Calculations on cesium thallium palladium selenide (CsTlPdSe2) (space group Imm2) with r2SCAN meta-GGA yield a heat of formation of -0.74 eV atom⁻¹.

Calculations on tin ditelluride (space group P63mc) with MACE-MPA-0 (machine-learned potential) yield a heat of formation of -0.14 eV atom⁻¹.

With HSE06 hybrid DFT, we obtain for magnesium silver phosphide (MgAgP) (space group P4/nmm) a heat of formation of -0.33 eV atom⁻¹.

Calculations on CrVMoTaC2 (space group Pm) (superlattice with 1/1 periodicity) with PET-OMat-S (machine-learned potential) yield a heat of formation of -0.34 eV atom⁻¹.

With r2SCAN meta-GGA, we obtain for barium lithium copper oxide (BaLiCuO2) (space group P-4m2) (superlattice with 2/2 periodicity) a heat of formation of -1.84 eV atom⁻¹.

Calculations on silver scandium sulfide (AgScS2) (space group I-42d) with HSE06 hybrid DFT yield a heat of formation of -1.28 eV atom⁻¹.

With r2SCAN+D3(BJ), we obtain for Al2GaInSb2As2 (space group P2) (superlattice with 1/1 periodicity) (remark: doubtful: it includes the strain energy of another functional's geometry) a heat of formation of 0.02 eV atom⁻¹.

With PET-OMat-S (machine-learned potential), we obtain for BaSrMg6Ag4 (space group Pmma) (2 + 2 superlattice) a heat of formation of -0.22 eV atom⁻¹.

With r2SCAN meta-GGA, we obtain for YSiGe (space group P2/c) (superlattice with 2/2 periodicity) a heat of formation of -0.56 eV atom⁻¹.

Calculations on CaRu2Ni3 intermetallic (space group P6/mmm) with TPSS (remark: doubtful: it includes the strain energy of another functional's geometry) yield a heat of formation of 0.22 eV atom⁻¹.

With r2SCAN meta-GGA, we obtain for Fe2Co4AlGa intermetallic (space group P4/nmm) (superlattice with 2/2 periodicity) a heat of formation of -0.35 eV atom⁻¹.

With DFT (PBEsol), we obtain for NbTaAl intermetallic (space group P63/mmc) a heat of formation of -0.16 eV atom⁻¹.

Calculations on zinc hafnium oxide (ZnHfO3) (space group R3c) with optB88-vdW (remark: doubtful: it includes the strain energy of another functional's geometry) yield a heat of formation of -2.96 eV atom⁻¹.

With BLYP, we obtain for Bi2O3 (space group P-3m1) a heat of formation of -1.21 eV atom⁻¹. When Bi2O3 (P21/c) is measured, the formation enthalpy is -573.9 kJ/mol.

Calculations on TaRhCuNi3 intermetallic (space group R3m) with PET-OMat-S (machine-learned potential) yield a heat of formation of -0.24 eV atom⁻¹.

With SCAN, we obtain for NbRu intermetallic (space group P4/mmm) (remark: doubtful: it includes the strain energy of another functional's geometry) a heat of formation of -0.28 eV atom⁻¹.

Calculations on Sr3CaCuAgSb2 (space group Pm) (2 + 2 superlattice) with MACE-MPA-0 (machine-learned potential) yield a heat of formation of -0.61 eV atom⁻¹.

With HSE06 hybrid DFT, we obtain for ZrTiNb4Cd2 intermetallic (space group P-4m2) (superlattice with 1/1 periodicity) a heat of formation of 0.15 eV atom⁻¹.

Calculations on VFe2NiPt (space group P2/c) (2 + 2 superlattice) with DFT (PBEsol) (remark: doubtful) yield a heat of formation of -0.18 eV atom⁻¹.

With r2SCAN meta-GGA, we obtain for Mg2YSiGe (space group Cmme) (2 + 2 superlattice) a heat of formation of -0.46 eV atom⁻¹.

Calculations on barium iron ruthenium oxide (Ba2FeRuO6) (space group Fm-3m) with r2SCAN meta-GGA yield a heat of formation of -2.18 eV atom⁻¹.

Calculations on copper nickel indium antimonide (Cu2Ni2InSb) (space group Imm2) (superlattice with 1/1 periodicity) with MACE-MPA-0 (machine-learned potential) yield a heat of formation of 0.04 eV atom⁻¹.

With r2SCAN meta-GGA, we obtain for L12 TiPd3 (space group Pm-3m) a heat of formation of -0.66 eV atom⁻¹. Experiment gives TiPd3 (P63/mmc) a formation enthalpy of -260 kJ/mol.

With BEEF-vdW, we obtain for Li2Au2Ni (space group P4/mmm) (1 + 1 superlattice) (remark: doubtful: it includes the strain energy of another functional's geometry) a heat of formation of -0.23 eV atom⁻¹.

With PET-MAD-S 1.6 (machine-learned potential), we obtain for LiPdAu intermetallic (space group P-4m2) (superlattice with 2/2 periodicity) a heat of formation of -0.31 eV atom⁻¹.

With r2SCAN+rVV10, we obtain for NbTaGa intermetallic (space group P63/mmc) (remark: doubtful: it includes the strain energy of another functional's geometry) a heat of formation of -0.23 eV atom⁻¹.

With r2SCAN+D3(BJ), we obtain for hafnium vanadium telluride (HfVTe4) (space group P-3m1) (superlattice with 2/2 periodicity) a heat of formation of -0.68 eV atom⁻¹.

With rSCAN, we obtain for GaAl2WTiHf (space group P2/m) (superlattice with 2/2 periodicity) (remark: doubtful: it includes the strain energy of another functional's geometry) a heat of formation of -0.35 eV atom⁻¹.

Calculations on iron aluminum nitride (Fe6Al2N) (space group P4/mmm) with DFT (PBEsol) yield a heat of formation of -0.30 eV atom⁻¹.

Calculations on Ga2Al2WCrTi4 (space group P2/m) (superlattice with 2/2 periodicity) with r2SCAN meta-GGA yield a heat of formation of -0.29 eV atom⁻¹.

With PET-MAD-S 1.6 (machine-learned potential), we obtain for mercury zinc cadmium sulfide (Hg2ZnCdS4) (space group Cm) (superlattice with 1/1 periodicity) a heat of formation of -0.56 eV atom⁻¹.

Calculations on magnesium gold boride (MgAuB4) (space group P6/mmm) (superlattice with 1/1 periodicity) with RPA@r2SCAN yield a heat of formation of 0.25 eV atom⁻¹.